Ag(NH3)CN (Pbcm): calculated and measured properties

Volume. Experiment gives 11.67 Å³/atom (150 K, diffraction). Calculations give 10.63 Å³/atom with r2SCAN+rVV10.